BLYP gives Mo_Sc (site 3 of 3) in Sc₅O₂ (P1̄) (1 in every 20 substituted) a N(E) within ~0.4 eV of EF of 0.983 states/eV per atom.
r2SCAN meta-GGA predicts that magnesium silicide (P6̄2m) has a N(E) within ~0.4 eV of EF of 0.196 states/eV per atom.
mBEEF gives Y_W in D019 Ir₃W (P6₃/mmc) (x_Y = 16.7%) a N(E) within ~0.4 eV of EF of 0.458 states/eV per atom.
DFT-LDA gives Al₃Cu₂CoZrScLi (Pm) a N(E) within ~0.4 eV of EF of 0.727 states/eV per atom.
HSE06 hybrid DFT gives Co₄MnGe₆ (I4̄2m) a N(E) within ~0.4 eV of EF of 0.220 states/eV per atom, a spin polarization near the Fermi level of 7.98 % and a maximum local spin moment of 4.483 μB.
GGA-PBEsol predicts that Zr₅HfN₆ (P6̄m2) has a N(E) within ~0.4 eV of EF of 0.252 states/eV per atom.
WC gives Fe₃Ge (Fm3̄m) a N(E) within ~0.4 eV of EF of 0.910 states/eV per atom, a spin polarization near the Fermi level of -10.61 % and a maximum local spin moment of 2.486 μB. In the lab, Fe3Ge (Pm-3m) shows an ordered moment of 2.2 μB (for Fe, by magnetisation measurements).
mTASK predicts that Pd substituting for Ni in VNi2Al (P4/mmm) (1 in 16) has a N(E) within ~0.4 eV of EF of 0.788 states/eV per atom.
r2SCAN+rVV10 gives MgZrPtPd (F-43m) a N(E) within ~0.4 eV of EF of 0.562 states/eV per atom.
WC gives Pd3AgHg3 (C2/m) a N(E) within ~0.4 eV of EF of 0.279 states/eV per atom.
HSE06 hybrid DFT gives a neutral O vacancy (site 4 of 5) in Sr2LaMn2O7 (I4mm) (48-atom cell) a N(E) within ~0.4 eV of EF of 0.049 states/eV per atom, a spin polarization near the Fermi level of 100 %, a net spin magnetisation per cell of 30 μB and a maximum local spin moment of 3.390 μB.
r2SCAN meta-GGA predicts that a neutral Ga-on-Al antisite in Hf2Ga2Al (Fdd2) (30-atom cell) has a N(E) within ~0.4 eV of EF of 0.450 states/eV per atom.
GGA-PBEsol gives Al_Mn (3-fold site) in Mn₂₃C₆ (Fm3̄m) (1 in every 23 substituted) (remark: doubtful) a N(E) within ~0.4 eV of EF of 1.056 states/eV per atom, a spin polarization near the Fermi level of 5.30 %, a net spin magnetisation per cell of 9.163 μB and a maximum local spin moment of 1.891 μB.
MS-PBEl predicts that Sn substituting for Al in Mg2RhAl4Ge2 (C2/m) (1 in 16) has a N(E) within ~0.4 eV of EF of 0.261 states/eV per atom.
r2SCAN meta-GGA gives In₆As₅Sb (P1̄) a N(E) within ~0.4 eV of EF of 0.440 states/eV per atom.
GGA-PBEsol predicts that a neutral Co vacancy in WCoNi2 (I-4m2) (32-atom cell) has a N(E) within ~0.4 eV of EF of 0.773 states/eV per atom.
r2SCAN meta-GGA gives P_O (4-fold site) in Nb₄BaO₆ (Cmmm) (1 in every 18 substituted) a N(E) within ~0.4 eV of EF of 0.268 states/eV per atom.
r2SCAN-L predicts that Al₂Au₃Zr (P6₃/mmc) has a N(E) within ~0.4 eV of EF of 0.430 states/eV per atom.
r2SCAN+SOC predicts that Bᵢ⁰ in Ru₅Mo₂W (Fmm2) (32-atom supercell) has a N(E) within ~0.4 eV of EF of 0.737 states/eV per atom.
r2SCAN meta-GGA gives Bi substituting for Ga in V2GaC (P63/mmc) (1 in 8) a N(E) within ~0.4 eV of EF of 0.614 states/eV per atom.
r2SCAN meta-GGA predicts that V_Zr⁰ (site 3 of 4) in Zr₅HfN₃ (Cmmm) (36-atom supercell) has a N(E) within ~0.4 eV of EF of 0.526 states/eV per atom.
vdW-DF-cx predicts that HfZrS3Te (Pm) has a N(E) within ~0.4 eV of EF of 0.182 states/eV per atom.
vdW-DF gives VWS₃Se (P3m1) a N(E) within ~0.4 eV of EF of 0.248 states/eV per atom, a spin polarization near the Fermi level of -35.39 % and a maximum local spin moment of 0.917 μB.
DFT-LDA predicts that PtPS (P213) has a N(E) within ~0.4 eV of EF of 0.489 states/eV per atom.
optB88-vdW gives Ge_Al (next to 4 Al, 4 Nb and 4 Ti) in Al₃MoNbTi₃ (P4mm) (1 in every 12 substituted) a N(E) within ~0.4 eV of EF of 0.938 states/eV per atom.
rVV10 predicts that V_Nb⁰ in Nb₂PtS₄Se₂ (C2/m) (27-atom supercell) has a N(E) within ~0.4 eV of EF of 0.274 states/eV per atom.
optB88-vdW gives ScRh6Ga5 (Cmmm) a N(E) within ~0.4 eV of EF of 0.382 states/eV per atom.
HSE06 hybrid DFT gives Ni₄ZrSc₂Si₄ (Immm) a N(E) within ~0.4 eV of EF of 0.349 states/eV per atom.
r2SCAN-L gives Bi_Ta in TaHfN (P4/nmm) (1 in every 8 substituted) a N(E) within ~0.4 eV of EF of 0.516 states/eV per atom.
HSE06 hybrid DFT predicts that v_V⁰ (site 5 of 7) in Cr₃V₁₃ (Amm2) (32-atom supercell) has a N(E) within ~0.4 eV of EF of 0.941 states/eV per atom.
GGA-PBEsol predicts that AuMg₃N (Pm3̄m) has a N(E) within ~0.4 eV of EF of 0.311 states/eV per atom.
r2SCAN meta-GGA predicts that Ga_Si (site 2 of 3) in VSiC₂ (P3m1) (1 in every 12 substituted) has a N(E) within ~0.4 eV of EF of 0.362 states/eV per atom.